How well do first-principles methods describe CeN (Fm-3m)?

Cohesive energy: calculated: r2SCAN+rVV10 6.32 eV/atom; PBE 6.29 eV/atom; r2SCAN 6.08 eV/atom | measured: 293 kcal/mol, or 6.35 eV per atom (six-coordinate structure)
Volume: calculated: optB86b-vdW 15.91 Å³/atom; r2SCAN 16.39 Å³/atom; SevenNet-l3i5 (machine-learned potential) 16.07 Å³/atom; optPBE-vdW 16.3 Å³/atom; MACE-MPA-0 (a learned potential that was trained on PBE), at its own relaxed structure and not DFT's 16.05 Å³/atom; PBE 16.13 Å³/atom; LDA 15.25 Å³/atom; revTPSS 15.88 Å³/atom; SCAN 16.16 Å³/atom; PBEsol 15.52 Å³/atom; B3LYP 18.05 Å³/atom; HSE06 17.4 Å³/atom; rVV10 16.68 Å³/atom; PET-OMat (a learned potential that was trained on PBE), at its own relaxed structure and not DFT's 16.09 Å³/atom | measured: 15.73 Å³/atom (diffraction)
Band gap: calculated: MS2 0.00 eV; r2SCAN+rVV10 0.00 eV; B3LYP 0.66 eV; AM05 0.00 eV; BEEF-vdW 0.00 eV; PBE 0.00 eV; PBEsol 0.00 eV; HISS, on the r2SCAN structure 0.38 eV; HSE06 0.00 eV; LDA 0.00 eV; WC 0.00 eV; r2SCAN 0.00 eV; PBE0 0.00 eV; optB88-vdW 0.00 eV | measured: 0 eV (a metal, no gap)